crystal  space group  system  functional  remark  result  experiment
CuB2O4  C2/c  -  LDA  not the ground state  largest single-site spin moment (m_max) 0.000 μ_B  -
InMnGaF6  P312  +3% biaxial strain in the (0001) plane, other dimensions held  PBEsol  -  largest single-site spin moment (m_max) 4.389 μ_B; E_strained − E_unstrained 10.92 meV per atom; avg. in-plane stress (+ = tension) 3.389 GPa  -
CaMnCr4Se8  F-43m  +1% strain along [111], no Poisson relaxation  r²SCAN  -  largest single-site spin moment (m_max) 4.454 μ_B; E_strained − E_unstrained 0.748 meV per atom; uniaxial stress σ (positive in tension) 1.022 GPa  -
SrMn2Sb2  P-3m1  ε_biax = -1% in the (0001) plane  HISS  not the ground state; doubtful: it relaxed to a cell whose proportions differ from the given one's by over 8%  largest single-site spin moment (m_max) 4.733 μ_B; E_strained − E_unstrained 1.853 meV per atom; avg. in-plane stress (+ = tension) -1.028 GPa  -
Cs2NiO2  I4/mmm  -  PBEsol+SOC  -  largest single-site spin moment (m_max) 1.191 μ_B; largest absolute orbital contribution to an atom's magnetic moment 0.013 μ_B  -
Zn5NiO6  C2/m  [100], [010] shear strain component = +4.5%  AM05  -  largest single-site spin moment (m_max) 1.491 μ_B  -
FeAuF6  R-3  ε_biax = -1.6% in the (10-10) plane  HSE06  -  largest single-site spin moment (m_max) 4.190 μ_B; E_strained − E_unstrained 1.497 meV per atom; avg. in-plane stress (+ = tension) -1.051 GPa  -
PdNiF6  R-3  [0001], [11-20] shear strain component = +1.5%  WC  -  largest single-site spin moment (m_max) 1.563 μ_B; E_strained − E_unstrained 0.474 meV per atom; τ_shear 0.897 GPa  -
CrGaS3  Cmc21  -  HSE06  -  largest single-site spin moment (m_max) 2.976 μ_B  -
Rb4IrO4  C2/m  constrained to the Cs4IrO4 lattice  r²SCAN  -  largest single-site spin moment (m_max) 1.387 μ_B  -
LiLu2RuO6  P21/c  -  HSE06  doubtful: differences from other cells or methods may come from unequal k-meshes, smearings or other settings  largest single-site spin moment (m_max) 1.836 μ_B  -
AcCuTeO6  P312  -  mBEEF  -  largest single-site spin moment (m_max) 0.978 μ_B  -
HfVI6  C2/m  -  r²SCAN+D3(BJ)-ATM  -  largest single-site spin moment (m_max) 2.635 μ_B  -
InFeVBr6  P312  -  HSE06  not the ground state  largest single-site spin moment (m_max) 4.013 μ_B  -
Mn2CoAl  F-43m  [110], [001] shear strain component = +3%  PBEsol  doubtful  largest single-site spin moment (m_max) 2.382 μ_B; E_strained − E_unstrained 5.035 meV per atom; τ_shear 4.780 GPa  -
EuAgSeF  P4/nmm  -  PBEsol+U  -  largest single-site spin moment (m_max) 6.736 μ_B  -
layered LiCrO2  -  -  optB86b-vdW  -  largest single-site spin moment (m_max) 2.805 μ_B  ordered moment 2.68 μB (for Cr, neutron diffraction)
ZrVBr6  P-31m  at p = 1.5 GPa  HISS  -  largest single-site spin moment (m_max) 2.604 μ_B  -
orthorhombic GdScO3  -  uniaxial strain ε = -3% along [001]  PBEsol+SOC  -  largest single-site spin moment (m_max) 6.740 μ_B; largest absolute orbital contribution to an atom's magnetic moment 0.017 μ_B  -
CsLiMnTe2  I-4m2  -  LC-ωPBE  not the ground state  largest single-site spin moment (m_max) 4.645 μ_B  -
BaFeTeO6  P312  -  HSE06  -  largest single-site spin moment (m_max) 2.116 μ_B  -
MnHgCl2  C2/m  +2.4% biaxial strain parallel to (010), zero out-of-plane strain  LDA  -  largest single-site spin moment (m_max) 4.234 μ_B  -
CoPb2I6  C2/m  -  HISS  -  largest single-site spin moment (m_max) 2.733 μ_B  -
alpha-O  C2/m  at p = 6 GPa  MN15-L  -  largest single-site spin moment (m_max) 0.839 μ_B  -
InFeB2O6  R-3  +2% strain along [11-20], no Poisson relaxation  TASK  not the ground state  largest single-site spin moment (m_max) 4.305 μ_B  -
Sr3Co2O6  I4/mmm  -  HSE06  -  largest single-site spin moment (m_max) 2.065 μ_B  -
Pb2FeNbO6  Fm-3m  -  revTPSS  not the ground state  largest single-site spin moment (m_max) 4.028 μ_B  PbFe0.5Nb0.5O3 (alloy, rhombohedral perovskite, R3): ordered moment 0.8 μB (polycrystal, for Fe, 77 K, neutron diffraction)
SrVF6  R-3m  +2% biaxial strain parallel to (11-20), zero out-of-plane strain  LDA+U  -  largest single-site spin moment (m_max) 0.941 μ_B  -
BaCoS2O8  C2/m  -  r²SCAN  -  largest single-site spin moment (m_max) 2.664 μ_B  -
MnZnS2  P-4m2  constrained to the MnZnSe2 lattice  HSE06  -  largest single-site spin moment (m_max) 4.366 μ_B  -
EuAgSF  P4/nmm  -  HSE06  -  largest single-site spin moment (m_max) 6.866 μ_B  -
CaVO3  R3c  on the lattice of CaNbO3  MS-PBEl  -  largest single-site spin moment (m_max) 0.980 μ_B  -